Simulation summary

Q: What does MACE-MPA-0 (machine-learned potential) give for L12 Fe3Pt [Pm-3m] (+1.2% biaxial strain in the (001) plane)?
A: The cell volume per atom is 13.1 A^3/atom.
Measurements on unstrained Fe3Pt (Pm-3m) find a volume of 12.97 Å³/atom (diffraction).